Q: What does SCAN0 give for C₁₆H₁₂N₈S₂ in P1̄, #2?
A: The calculated band gap is 3.74 eV.

Q: What does r2SCAN+rVV10 give for W₂Sn₂S₅Se₃ in P3m1, #156?
A: The formation energy from the elements is -0.43 eV atom⁻¹.

Q: What does HSE06+D3 give for NbF5 in P4/n (at 3 GPa)?
A: The electron effective mass m* is 2.64 m0.

Task: estimate the N12 result for KTlBr2 in R-3m.
Answer: average volume per atom 37.0 Å^3/atom

Task: estimate the GGA-PBEsol result for CuSn₂ in Fm3̄m, #225.
Answer: bulk modulus 74 GPa

Task: estimate the HSE06 hybrid DFT result for Zn₄HgS₂Te₃ in Cm, #8.
Answer: calculated density 5.760 g/cm^3, average nearest-neighbor distance 2.470 Å, length of lattice vector a 21.77 Å, b 4.216 Å, cell length c 5.930 Å and angle β between the conventional lattice vectors a and c 105.7 degrees

Task: estimate the MACE-MPA-0+D3(BJ) (machine-learned potential) result for Rb3ReO4 in Imm2 (+2.4% uniaxial strain along [001], other dimensions held) (remark: doubtful: it relaxed to a cell whose proportions differ from the given one's by over 8%).
Answer: energy relative to the unstrained structure 1.500 meV atom⁻¹ and σ_uniaxial (tensile > 0) 0.865 GPa

Task: estimate the MS-PBEl result for MgTiPd₄ in Cmmm, #65.
Answer: density of states N(E) averaged over approximately EF ± 0.2 eV 0.548 states/eV per atom

Q: What does AM05 give for BaPb₂Sc₄O₉ in R3̄m, #166?
A: The calculated band gap is 2.11 eV.

Q: What does r2SCAN meta-GGA give for CoNi₄Cu₃ in Cmm2, #35?
A: The calculated band gap is 0.00 eV.

Q: What does DFT-LDA give for ZnO₂ in P4₂/mnm, #136?
A: The average volume per atom is 10.1 Å^3/atom.

Q: What does r2SCAN meta-GGA give for PbSnTe₂ in P4/mmm, #123?
A: The calculated band gap is 0.23 eV.

When CaTa2O6 (Pnma) is measured, the volume is 12.41 Å³/atom (diffraction).
Q: What does MACE-MPA-0 (machine-learned potential) give for CaTa₂O₆ in P4/mmm, #123?
A: The average volume per atom is 13.8 Å^3/atom.

Task: estimate the HSE06 hybrid DFT result for PrSCl in P4/nmm, #129.
Answer: highest spin moment of any atom 1.906 Bohr magnetons

Task: estimate the SevenNet-0 (machine-learned potential) result for HfWS₂Te₂ in P3m1, #156 (remark: doubtful: it includes the strain energy of another functional's geometry).
Answer: formation energy from the elements -0.78 eV atom⁻¹

Q: What does r2SCAN meta-GGA give for Ti₂CuAl in Pmmm, #47 ((001)-plane biaxial strain: -1.5%)?
A: The longest Al–X distance (X = first-shell neighbor) is 2.843 Å and the ε⊥ (normal to the (001) plane) is 1.386 %.

As measured, Ar (Fm-3m) has an electron mass of 0.5 m_e (solid, from Wannier series of Xe impurity, impurity exciton spectra).
Task: estimate the sX-LDA result for fcc Ar in Fm-3m.
Answer: electron effective mass m* 0.60 m0

Measurements on RbGeCl3 (P21/m) find an optical gap of 3.9 eV (powder, UV-visible absorption edge).
Task: estimate the DFT-LDA result for RbGeCl₃ in R3̄, #148.
Answer: calculated band gap 3.96 eV

Task: estimate the DFT-LDA result for Na₂H₁₆SO₁₂ in P1̄, #2 ((001)-plane biaxial strain: +2.25%, cell clamped out of plane).
Answer: calculated direct gap Eg,dir 4.914 eV

Task: estimate the r2SCAN meta-GGA result for La₄Al₂O in I4/mmm, #139.
Answer: average volume per atom 28.9 Å^3/atom

Task: estimate the MACE-MPA-0 (machine-learned potential) result for Ti4RuAu in P4/mmm.
Answer: c44 80.92 GPa, Poisson's ratio (Voigt–Reuss–Hill average) 0.317, polycrystalline longitudinal sound velocity 5.390 km/s, polycrystalline transverse sound velocity 2.790 km/s and θD^el 367.4 K

Task: estimate the r2SCAN+rVV10 result for Zr₂Sn₂PtSe₁₀ in P3m1, #156 (remark: doubtful: the gap is so narrow that the bands may be inverted).
Answer: harmonic mean of the directional hole effective masses 1.571 m0

In the lab, unstrained VC0.5 (alloy, orthorhombic, Pbcn) shows a band gap of 0 eV (a metal, no gap).
Task: estimate the HSE06 hybrid DFT result for CV₂ in P3̄m1, #164 ((112̄0)-plane biaxial strain: -2%).
Answer: calculated band gap 0.00 eV

Q: What does HSE06 hybrid DFT give for BaLaFeTiO₆ in I4̄, #82 (remark: not the ground state)?
A: The calculated band gap is 2.88 eV.

Task: estimate the SevenNet-l3i5 (machine-learned potential) result for Cd₄MnPd₅ in P4/mmm, #123 (remark: not the ground state).
Answer: lowest optical phonon frequency at Γ (imaginary shown as negative) 37.55 cm⁻¹

Task: estimate the PET-MAD-S 1.6 (machine-learned potential) result for Au2CuP in P4/mmm.
Answer: c44 23.73 GPa and Poisson's ratio (Voigt–Reuss–Hill average) 0.417

Task: estimate the GGA-PBEsol result for Al5Sn3 in P4/mmm.
Answer: average volume per atom 20.4 Å^3/atom

Q: What does HSE06 hybrid DFT give for K2CaHfSe4 in P2/m?
A: The length of lattice vector a is 7.215 Å, the b is 4.073 Å, the cell length c is 7.931 Å, the calculated density is 4.561 g/cm^3, the average nearest-neighbor distance is 2.868 Å and the angle β between the conventional lattice vectors a and c is 106.8 degrees.

Task: estimate the HLE17 result for ScNbO₄ in I4₁/amd, #141.
Answer: harmonic mean of the directional hole effective masses 1.685 m0

Q: What does HSE06 hybrid DFT give for Pt3PdNi4 in P4mm?
A: The density of states N(E) averaged over approximately EF ± 0.2 eV is 0.418 states/eV per atom, the DOS spin polarization near EF is -41.51 % and the highest spin moment of any atom is 1.266 Bohr magnetons.

Measurements on CO2 (Pa-3) at ambient pressure find a volume of 14.82 Å³/atom (150 K, diffraction).
Task: estimate the DFT-LDA result for CO₂ in Pbcn, #60 (under an applied pressure of 2 GPa).
Answer: average volume per atom 10.8 Å^3/atom

Q: What does GLLB-SC give for POF in P21 (+3.6% uniaxial strain along [001], other dimensions held) (remark: doubtful)?
A: The harmonic mean of the directional hole effective masses is 1.505 m0.